DFT results

crystal  symmetry  system  theory  remark  result  experimental value
orthorhombic Sn$_5$MgO$_6$  Pmm2  two-dimensional structure, 1 layer  r2SCAN+D3(BJ)  -  cleavage energy 0.4 J/m²  -
GaAlBi2  P3m1  (11-20) surface, 4.5 Å film  RPBE  -  electron affinity 3.4 eV  -
tetragonal CoFeB$_2$  I-4m2  substitutional copper impurity at the cobalt site (Cu$_\text{Co}$), 25% Cu  DFT-PBEsol  -  lattice constant a 2.918 Å; lattice constant c 14.58 Å; mean distance from the doped site to its 7 nearest neighbours 2.183 Å; change in volume per atom 0.772 %  -
rhombohedral AlInS$_3$  R-3  -  DFT (LDA)  doubtful: it includes the strain energy of another functional's geometry  formation energy -0.9 eV per atom  -
tetragonal CdZnO$_2$  P4/mmm  -  DFT-PBEsol  -  density of states within about 0.4 eV of the Fermi level 0.042 states/eV per atom; energy of mixing from CdO and ZnO in the Fm-3m structure 104.9 meV/atom  -
KCaCO3F  P-6m2  (11-20) surface, 5.2 Å film  DFT-PBE  -  calculated band gap 3.8 eV  -
rutile-type ZnF$_2$(110)  -  6.8 Å film  PET-OMAD-S (machine-learned potential)  -  surface energy 0.4 J/m²  -
In12TeSe10S  -  sheet  PBE0@PBE  -  electron affinity 3.6 eV  -
monoclinic InTeI  P2$_1$/c  two-dimensional structure, 1 layer  PBE+D3(BJ)  -  electron affinity 4.0 eV  -
monoclinic ZrGeSi$_4$N$_8$  Pm  -  GFN1-xTB (tight binding)  -  elastic Debye temperature 519.6 K  -
monoclinic Mn$_2$YO$_4$  C2/c  substitutional iron impurity at the manganese site (Fe$_\text{Mn}$) (site 1 of 2), 12.5% Fe  DFT-PBE  not the ground state  lattice constant a 8.914 Å; lattice constant b 8.673 Å; lattice constant c 6.356 Å; mean distance from the doped site to its 4 nearest neighbours 2.022 Å; change in volume per atom -0.574 %  -
orthorhombic IrCoW  Imma  -  rVV10  -  density of states within about 0.4 eV of the Fermi level 1.248 states/eV per atom  -
monoclinic Al$_3$GaIn$_2$N$_6$  Cm  substitutional carbon impurity at the nitrogen site (C$_\text{N}$) (next to 3 Al and 1 In), 1 in 18  PBEsol+D3(BJ)  -  net spin moment of the cell 1 μB; largest spin moment on one atom 0.379 μB  -
α-AlAgO$_2$  -  substitutional germanium impurity at the aluminum site (Ge$_\text{Al}$), 1 in 7  DFT-PBEsol  -  calculated widest gap near the Fermi level 0.944 eV; calculated gap between filled and empty levels 0.000 eV  undoped AlAgO2 (3-layer polytype, R-3m): band gap 3.2 eV (powder, diffuse reflectance)
cubic SnBaO$_3$  -  substitutional potassium impurity at the barium site (K$_\text{Ba}$), 1 in 7  DFT-PBEsol  -  substitution energy 4.4 eV  -
Cd2SeTe  P3m1  -  DFT-r2SCAN  doubtful: it includes the strain energy of another functional's geometry  formation energy -0.6 eV per atom  -
orthorhombic GaIn$_2$AsSb$_2$  Pmn2$_1$  substitutional selenium impurity at the arsenic site (Se$_\text{As}$), 1 in 4  PBEsol+D3(BJ)  doubtful: it includes the strain energy of another functional's geometry  substitution energy 0.0 eV  -
rhombohedral GeSb$_2$Te$_4$(10-11)  -  11.2 Å film  DFT-PBE  -  work function 4.8 eV  -
tetragonal TiZrN$_2$  P4/mmm  substitutional phosphorus impurity at the nitrogen site (P$_\text{N}$) (next to 2 Ti and 4 Zr), 1 in 16  MACE-MPA-0 (machine-learned potential)  -  substitution energy 2.7 eV  -
GeSiO4  Pmn21  -  DFT-PBEsol  -  lattice constant a 2.782 Å; lattice constant b 8.656 Å; lattice constant c 4.304 Å; density 5.277 g/cm³; mean distance to the nearest neighbour 1.814 Å; shortest distance between two atoms 1.791 Å  -
galena (PbS)  -  (110) slab, 18.8 Å film  DFT-PBEsol  -  mean distance to the nearest neighbour 2.842 Å; distance between the film's outermost nuclei 16.53 Å; shortest distance between two atoms 2.770 Å  -
MgTaNbO6  P-421m  (100) surface, 7.1 Å film  DFT-PBEsol  -  ionization energy 7.9 eV  -
orthorhombic NiPdGe$_2$(100)  Pmn2$_1$  5.3 Å film  DFT-r2SCAN  -  work function 4.5 eV  -
CaLaCd2  Fm-3m  neutral La-on-Cd antisite, 32-atom cell, from the pure elements  DFT-r2SCAN  -  formation energy 1.9 eV  -